formula, space group, system, method, remark, result, expt.
orthorhombic AlGa2In2N5, #20, +0.5% uniaxial strain parallel to [010], GGA-PBE, -, distance from nitrogen to the furthest atom in its first coordination sphere 2.163 Å; mean transverse strain ε_trans -0.185 %, -
A15 GaV3, -, strained +3.6% in shear between [001] and [110], GGA-PBE, -, avg. NN distance rNN 2.464 Å; min. V–1NN distance 2.394 Å; distance from vanadium to the furthest atom in its first coordination sphere 3.043 Å, -
2H-CdI2, -, -, r2SCAN+rVV10, -, volume 35.9 Å³/atom, CdI2 (P3m1): volume = 35.48 Å³/atom (diffraction)
tetragonal MgCs2H2F2, #139, +3% uniaxial strain parallel to [001], PET-MAD-S 1.6 (machine-learned potential), -, E_strained − E_unstrained 1.356 meV per atom; uniaxial stress σ (positive in tension) 0.712 GPa, -
cubic Sr3NCl3, #221, -, GGA-PBEsol, -, density 3.511 g cm⁻³; avg. NN distance rNN 2.830 Å; lattice constant a 5.659 Å; mean distance d_avg of the 6 nearest atoms from the N site 2.830 Å, -
tetragonal K2Si2O5, #88, +2% (110) biaxial strain, PBE0@PBE, -, theoretical minimum direct band gap 6.892 eV, -
body-centered cubic Rb, -, -, AM05, -, bulk modulus K 3 GPa, bulk modulus = 3 GPa
hexagonal AlInSe3, #194, -, PET-OMat-S (machine-learned potential), -, volume 25.0 Å³/atom, -
β-CuSe, -, -, PBEsol+D3(BJ), -, mean density of states in a window of roughly ±0.4 eV centred on EF 0.361 states/eV per atom, -
InGaAsSb, R3m, +2% biaxial strain in the (10-10) plane, MACE-MPA-0 (machine-learned potential), -, E_strained − E_unstrained 5.787 meV per atom; direction-averaged in-plane stress σip (positive for tension) 1.524 GPa, -
rhombohedral TiSrY2O6, #155, -, MACE-MPA-0+D3(BJ) (machine-learned potential), -, formation energy per atom -3.24 eV per atom, -
orthorhombic ZrAg2BaTe4, #35, "+3% [100] uniaxial strain, lateral dimensions fixed", GGA-PBE, -, avg. NN distance rNN 2.855 Å; min. Zr–1NN distance 2.733 Å; distance from zirconium to the furthest atom in its first coordination sphere 2.784 Å, -
cubic Ca3AsCl3, #221, -, DFT-LDA, -, bulk modulus K 45 GPa, -
fcc Ru, -, -, r²SCAN, -, volume 13.6 Å³/atom, Ru (P63/mmc): volume = 13.57 Å³/atom (diffraction)
monoclinic Zn3Mg3SSe5, #8, +1.5% (001) biaxial strain, PET-OMAD-S (machine-learned potential), -, volume 24.1 Å³/atom, -
Pb2CuWO6, I4/m, -, PET-OMat-S (machine-learned potential), -, volume 13.3 Å³/atom, -
hexagonal Mn2Sc2N3Cl3, #187, -, PET-OMat-S (machine-learned potential), -, formation energy per atom -0.92 eV per atom, -
tetragonal Co6WTa, #123, -, PET-OMat-S (machine-learned potential), without LO-TO splitting, highest Γ-point phonon frequency 255 1/cm, -
rhombohedral TiBaO3, -, +2% (0001) biaxial strain, GGA-PBE, -, E_strained − E_unstrained 8.188 meV per atom; direction-averaged in-plane stress σip (positive for tension) 4.876 GPa, -
monoclinic LaHO2, #11, -3% (001) biaxial strain, r²SCAN, -, hole eff. mass (directional harmonic avg.) 3.066 m_0; E_strained − E_unstrained 12.69 meV per atom; direction-averaged in-plane stress σip (positive for tension) -4.987 GPa, -
W2Mo2Ge3Si5, Pm, -, PET-MAD-S 1.6 (machine-learned potential), -, volume 13.9 Å³/atom, -
orthorhombic NbTaAsP, #44, P = 5 GPa, GGA-PBE, doubtful, mean Fermi velocity ⟨vF⟩ 3.280 10⁵ m/s, -
tetragonal Ge2CO2, #119, -, PBE+D3(BJ), -, bulk modulus K 65 GPa, -
monoclinic LuY2LaO6, #8, -, GGA-PBE, doubtful, hole eff. mass (directional harmonic avg.) 3.304 m_0, -